Simulation summary

When the (110) surface plane of Ru₂ZnSi [P4/mmm] (8.2 Å thin film) is calculated with GGA-PBEsol, the calculated band gap Eg is 0.00 eV. When a (001) surface slab of MoCo₂B₄ (roughly 12 Å in thickness, outermost Co sites occupied by Ni) is calculated with r²SCAN, the vacuum work function is 5.02 eV. When Ga incorporated on the Si sublattice in D03 triiron silicide (substituted fraction x = 1/8) is calculated with LDA (remark: doubtful: the average over energy may be far from the value at the Fermi level itself, and can even change the other way), the electron spin polarization in an energy window around EF is 25.43 %. We ran SevenNet-l3i5 (machine-learned potential) on a sheet of PtTe [R-3m] (1 layer) (remark: doubtful: it includes the strain energy of another functional's geometry) and found that its E_f is -0.35 eV per atom. We ran GGA-PBE on the (11-20) surface of GaAlSb2 [R3m] (13.0 Å film) (remark: doubtful: it includes the strain energy of another functional's geometry) and found that its specific surface energy is 0.50 J m⁻². We ran GGA-PBEsol on ordered In₀.₅Ga₀.₅AlO₃ [R3] and found that its E_f is -2.43 eV per atom. When the (10-10) surface plane of wurtzite gallium monoarsenide (13.8 Å thin film) is calculated with rSCAN, the EA is 3.99 eV. Experiment gives GaAs (F-43m) an electron affinity of 4.07 eV (p-type). When chalcopyrite silver indium ditelluride is calculated with GGA-PBEsol, the single-crystal elastic constant C44 is 20.23 GPa, the ν (Hill average) is 0.353, the polycrystalline longitudinal elastic wave velocity vl is 3.259 km s⁻¹, the polycrystalline shear wave velocity is 1.551 km s⁻¹ and the Debye temperature from elastic wave velocities is 162.0 K. Experimentally, it has a longitudinal speed of sound of 3.125 km/s (polycrystal, 295 K, ultrasonic pulse-echo), a transverse speed of sound of 1.516 km/s (diamond-like, ceramic, ultrasonic resonance interference) and a Debye temperature of 155.9 K (extrapolated to 0 K). When the (001) surface plane of fcc metallic lithium (17.2 Å thin film) is calculated with GGA-PBEsol, the density of states within about 0.2 eV of the Fermi energy is 0.518 states/eV per atom. When Sb incorporated on the Sn sublattice (site 2 of 2) in Ag₃Au₃Sn₂ [P-6m2] (substituted fraction x = 1/6) is calculated with r²SCAN, the lattice parameter a is 6.088 Å, the unit-cell parameter c is 4.759 Å, the doped-site bond distance d_avg, averaged over the 12 nearest neighbours is 3.033 Å and the change in cell volume per atom is 0.513 %. When Pb₂LaPO₆ [Fm-3m] is calculated with revPBE, the E_f is -1.70 eV per atom. We ran r²SCAN on the (11-20) surface plane of PbGeSi₄ [P3m1] (8.1 Å thin film) (remark: doubtful: it includes the strain energy of another functional's geometry) and found that its specific surface energy is 1.03 J m⁻². We ran SevenNet-0+D3(BJ) (machine-learned potential) on a neutral Sb vacancy defect in a sheet of Sb₂Te₃ (antimony tritelluride) (Te-rich limit, 35-atom supercell) and found that its energy of formation is 0.86 eV. When a two-dimensional (2D) nanosheet of Zn₂PBr [P3m1] (1-layer-thick film) is calculated with PBE+D3(BJ), the E_f is -0.34 eV per atom. We ran GGA-PBE on WGeSi [Cmcm] and found that its bulk modulus K is 195 GPa. We ran GGA-PBE on the (11-20) surface plane of PdZn [R-3m] (5.7 Å thin film) and found that its density of states within about 0.2 eV of the Fermi energy is 0.447 states/eV per atom. When a neutral O vacancy defect (site 3 of 5) in SiO₂ (silicon(IV) oxide) [C2] (Si-rich limit, 24-atom supercell) is calculated with GGA-PBEsol, the energy of formation is 1.37 eV. We ran r²SCAN on the (11-20) surface of RuNiGe4 [R-3m] (8.1 Å film) (remark: doubtful: it includes the strain energy of another functional's geometry) and found that its specific surface energy is 1.03 J m⁻². We ran PET-MAD-S 1.6+D3(BJ) (machine-learned potential) on the (110) surface plane of NaCl-type silver monochloride (9.6 Å thin film) and found that its specific surface energy is 0.56 J m⁻². We ran GGA-PBEsol on Ge substituting for N (site 1 of 4) in YSc2N3 [P2/m] (8.33% Ge) and found that its lattice parameter a is 5.717 Å, its lattice parameter b is 3.309 Å, its unit-cell parameter c is 8.187 Å, its doped-site bond distance d_avg, averaged over the 6 nearest neighbours is 2.537 Å and its change in cell volume per atom is 5.496 %. We ran revPBE on neutral antisite Mg on the Zn sublattice in ordered Mg₀.₅Zn₀.₅SiN₂ [P2₁] (relative to the pure elements, supercell of 32 atoms) (remark: doubtful: it includes the strain energy of another functional's geometry) and found that its energy of formation is -1.51 eV. We ran LDA on a neutral Na vacancy defect (site 1 of 3) in KNa₅S₆ [Amm2] (periodic cell with 36 atoms) and found that its mean outward relaxation of the nearest neighbours around the defect is 0.013 Å and its largest displacement of a host atom is 0.622 Å. We ran rev-vdW-DF2 on a two-dimensional (2D) nanosheet of CdI2-type hafnium(IV) sulfide (3 layers thick) and found that its valence band maximum below the vacuum level is 6.55 eV. We ran GGA-PBEsol on the (010) surface plane of MnFeB₂ [Pmc2₁] (8.1 Å thin film) and found that its net spin moment is 0.85 μB per atom. When the (010) surface plane of TiNbGe₂ [Cmmm] (4.7 Å thin film) is calculated with r²SCAN, the density of states within about 0.2 eV of the Fermi energy is 0.602 states/eV per atom. We ran PET-OMat-S (machine-learned potential) on the (10-10) surface of Ag2In3 [P-3m1] (8.3 Å film) and found that its specific surface energy is 0.51 J m⁻². When the (010) surface plane of ordered Ta₀.₅Nb₀.₅N [Pmc2₁] (5.7 Å thin film) is calculated with GGA-PBE, the mean nearest-neighbour (NN) spacing is 2.005 Å, the slab thickness between the outermost nuclei is 4.261 Å and the shortest interatomic distance is 1.980 Å. We ran GGA-PBE on a neutral Si vacancy defect (site 2 of 4) in TiNbSi₄ [Amm2] (periodic cell with 30 atoms) and found that its density of states within about 0.4 eV of the Fermi energy is 0.335 states/eV per atom. We ran SevenNet-l3i5+D3(BJ) (machine-learned potential) on In3GaN4 [P-43m] and found that its average volume per atom is 14.6 Å³/atom. When calcite-type indium(III) borate is calculated with HSE06@PBE, the calculated band gap Eg is 4.30 eV. Experimentally, InBO3 (R-3c) has a band gap of 5.3 eV (calcite type, powder). When a neutral Ba vacancy defect in BaPt₂S₃ [P4₁2₁2] (relative to the pure elements, supercell of 24 atoms) is calculated with GGA-PBE, the energy of formation is 5.16 eV. When Sb incorporated on the Sn sublattice (8-fold site) in shandite-type Co₃Sn₂S₂ (25% Sb substitution) is calculated with PBE+U, the net spin magnetic moment per cell is 7.03 μ_B and the largest on-site spin moment is 1.571 μ_B.